Computed values

delafossite CoPdO2 (R-3m) / vdW-DF2 / a-axis lattice constant: 2.940 Å / unit-cell edge length c: 18.251 Å [experimental value: a = 2.83, c = 17.743 Å (delafossite)]
half-Heusler DyNiSb / HSEsol / volume per atom: 20.2 Å³/atom [experimental value: volume = 20.92 Å³/atom (diffraction)]